DFT results

GGA-PBEsol run on CdAl2Te4 (space group #111) finished: volume per atom = 31.7 Å3/atom
r²SCAN run on Rb4AuHCl2 (space group P2/m) (remark: without LO-TO splitting) finished: maximum zone-center phonon frequency (no LO-TO splitting) = 434 cm⁻¹
rev-vdW-DF2 run on Y3TiN4 (space group #65), on the lattice of Y3ZrN4 finished: density of states within about 0.2 eV of the Fermi energy = 0.224 states/eV per atom
PBEsol+U+SOC run on Zn4SSe2Te (space group P-4m2) (remark: without LO-TO splitting) finished: maximum zone-center phonon frequency (no LO-TO splitting) = 288 cm⁻¹
GGA-PBEsol run on Gd2CoIr5Pt4 (space group #71) finished: heat of formation = -0.43 eV/atom
r2SCAN+D3(BJ) run on ε-InSe (space group P-6m2), +1% uniaxial strain along [11-20] finished: minimum optical phonon frequency ω_min at the Γ point (imaginary modes negative) = 17.28 cm⁻¹
GGA-PBEsol run on HfZr3V4Ge4 (space group I4mm) finished: vL (polycrystal) = 5.805 km/s, polycrystalline shear wave velocity = 3.161 km/s, Debye temperature from elastic constants = 413.7 K
RPA@r2SCAN run on TiRhNiCu (space group #47) finished: heat of formation = -0.46 eV/atom
HSE06+D3 run on TiSeHI (space group #160) finished: volume per atom = 18.3 Å3/atom
MACE-MPA-0 (machine-learned potential) run on Pb2TiSiO6 (space group P4/mmm) finished: shear modulus (VRH average) = 95.03 GPa, Hill-averaged Young's modulus = 242.2 GPa, Poisson's ratio (Hill) = 0.275, vL (polycrystal) = 6.054 km/s, polycrystalline shear wave velocity = 3.375 km/s, Debye temperature from elastic constants = 493.2 K
r²SCAN run on ZnTa2O6 (space group #136) finished: heat of formation = -2.78 eV/atom
HSE12s run on Mg2CdHg4S7 (space group #160) finished: computed bandgap energy = 1.19 eV
SG4 run on AlInSi2O7 (space group #5) finished: direction-averaged optical dielectric constant = 3.336, directionally averaged long-wavelength refractive index = 1.827
r2SCAN-L run on WHf3Se8 (space group P-6m2), on the lattice of WHf3S8 finished: density of states within about 0.4 eV of the Fermi energy = 0.207 states/eV per atom
AM05 run on RbLiHgF6 (space group P312), on the lattice of KLiHgF6 finished: computed bandgap energy = 0.00 eV
r2SCANh run on Al2PAs (space group P3m1), +1.2% biaxial strain in the (0001) plane finished: volume per atom = 21.9 Å3/atom
B3LYP run on CaCdSn3O8 (space group Cm) finished: computed bandgap energy = 3.88 eV
MACE-MPA-0 (machine-learned potential) run on Z-phase TaCrN (space group P4/nmm), -1.5% biaxial strain in the (001) plane finished: volume per atom = 11.0 Å3/atom
vdW-DF3-opt1 run on NbIrP (space group #189) finished: computed bandgap energy = 0.00 eV
r²SCAN run on InGa5PAs5 (space group Pmm2), on the lattice of InGa5PSb5 finished: computed bandgap energy = 0.00 eV
GGA-PBEsol run on D022 TaPd3 (space group I4/mmm), +3% biaxial strain in the (001) plane finished: volume per atom = 15.3 Å3/atom [measured: unstrained TaPd3 (I4/mmm): volume 15.01 Å³/atom (diffraction)]
r²SCAN run on Sr2Ca2Cd2As2SbP (space group Cm) finished: heat of formation = -1.10 eV/atom
PET-OMAD-S+D3(BJ) (machine-learned potential) run on InAlTe3 (space group P21/m) (remark: doubtful: it relaxed to a cell whose proportions differ from the given one's by over 8%) finished: shear modulus (VRH average) = 9.35 GPa, Hill-averaged Young's modulus = 25.02 GPa, Poisson's ratio (Hill) = 0.338, vL (polycrystal) = 2.593 km/s, polycrystalline shear wave velocity = 1.283 km/s, Debye temperature from elastic constants = 136.9 K
PBEsol+DMFT run on corundum-type V2O3 (space group #167), +2.4% uniaxial strain along [0001], other dimensions held finished: maximum dynamically screened moment of a d shell in the paramagnetic state = 1.658 μB, largest instantaneous d-shell magnetic moment = 2.073 μB, m*/m_band = 5.075